First-principles data

AlMg2NbO6 (R3) / DFT-r2SCAN / modulus of rigidity: 94 GPa / modulus of elasticity: 240 GPa
CuInO (I4/mmm) / DFT-r2SCAN / calculated density: 6.62 g/cm³ / signed distance to the hull of all other phases (positive above): 514 meV per atom / cohesive energy per atom: 3.57 eV atom⁻¹ / total density of states (TDOS) at E_F: 0.19 per eV per atom
AlMgScSe4 (Imma) / DFT-r2SCAN / total magnetic moment per atom: 0.00 μB/atom
N4WZr2 (C2/m) / DFT-r2SCAN / formation energy from the elements: -1.32 eV atom⁻¹
BeCN2 (Cmc2_1) / AFQMC on cohesion (with the RPA's size correction) / E_coh (AFQMC): 5.75 eV atom⁻¹ / ratio of the correlation contribution to the total cohesive energy: 36 %
Nd2PdPb (Pnma) / DFT-r2SCAN (remark: 4f levels left out) / calculated band gap: 0.00 eV
Al5MgNi (P4mm) / DFT-r2SCAN / average volume per atom: 16.1 A^3/atom
Bi4CaCd2Mg3 (C2/m) / r2SCAN+rVV10 / average volume per atom: 28.9 A^3/atom
AgLa2Nb (P4/nmm) / DFT-PBEsol / formation energy from the elements: 0.02 eV atom⁻¹
alpha-OSn (P4/nmm) / r2SCAN+rVV10 / average volume per atom: 17.2 A^3/atom; vs measured: volume 17.48 Å³/atom (diffraction)
Mo3S7 (P1) / r2SCAN+rVV10 / formation energy from the elements: -0.88 eV atom⁻¹
Hf2O5Zn (Cc), (310) slab / DFT-r2SCAN / E_surf: 1.31 J/m^2
GaO4Sc3 (P-3m1) / DFT-r2SCAN / total magnetic moment per atom: 0.00 μB/atom
MnHfF6 (Fm-3m) / the RPA on formation and cohesion (on r2SCAN's orbitals) / cohesive energy E_coh from ACFDT-RPA: 5.19 eV atom⁻¹
Al8Fe3Ru (P4_2/mnm) / DFT-PBEsol / formation energy from the elements: -0.43 eV atom⁻¹
CuFe4GaPt2 (I4/mmm), (110) slab / DFT-r2SCAN / E_surf: 2.04 J/m^2
CaCoInSiV4 (Pmm2) / DFT-r2SCAN (remark: the magnetic order is undecided) / total magnetic moment per atom: 0.14 μB/atom
Cr3Cu3Nb4 (Cm) / DFT-r2SCAN / calculated density: 8.17 g/cm³ / signed distance to the hull of all other phases (positive above): 63 meV per atom / cohesive energy per atom: 4.73 eV atom⁻¹ / total density of states (TDOS) at E_F: 0.60 per eV per atom
As4FeOY4 (P-4m2) / r2SCAN+rVV10 / average volume per atom: 21.5 A^3/atom
Ag4TaSb3O12 (R3m), (21-31) surface / DFT-r2SCAN (remark: may be polar) / E_surf: 1.22 J/m^2
AsC2Cr4Ga (P6_3/mmc) / DFT-r2SCAN / average volume per atom: 12.0 A^3/atom
AsLiMn (P4/nmm) / r2SCAN+rVV10 / average volume per atom: 15.7 A^3/atom
Au2ScRuO6 (P-1) / DFT-r2SCAN / calculated density: 7.91 g/cm³ / signed distance to the hull of all other phases (positive above): 47 meV per atom / cohesive energy per atom: 4.77 eV atom⁻¹ / total density of states (TDOS) at E_F: 0.16 per eV per atom
S5V2Zr (C2/m) / r2SCAN+rVV10 / total magnetic moment per atom: 0.00 μB/atom
GaLiMn2 (F-43m) / DFT-r2SCAN / modulus of rigidity: 52 GPa / modulus of elasticity: 124 GPa
wolframite-type InO4V (P2/c) / DFT-r2SCAN / average volume per atom: 11.0 A^3/atom; vs measured: InO4V (Cmcm): volume 13.53 Å³/atom (diffraction)
BaBi2O6 (P-31m), (0001) surface / DFT-r2SCAN (remark: perhaps lowered by a distortion) / E_surf: 1.48 J/m^2
MgN5SrYZr2 (P3m1), (11-20) slab / DFT-r2SCAN / E_surf: 1.83 J/m^2
F7FeSe (P2_1) / r2SCAN+U+rVV10 / largest atomic magnetic moment: 4.05 μB / magnetization: 0.00 T / FM stabilisation energy against the most favourable competing order: -87 meV per magnetic atom
Mg2MnO6Sn (C2/m) / r2SCAN+U+rVV10 / largest atomic magnetic moment: 2.63 μB / magnetization: 0.00 T / FM stabilisation energy against the most favourable competing order: -2 meV per magnetic atom
Al6Ge3Mn4Ni5O24 (Cm) / DFT-r2SCAN / calculated band gap: 1.68 eV
BrHoO (Pmmn) / DFT-HSE06 (remark: 4f levels left out) / calculated minimum direct band gap: 5.72 eV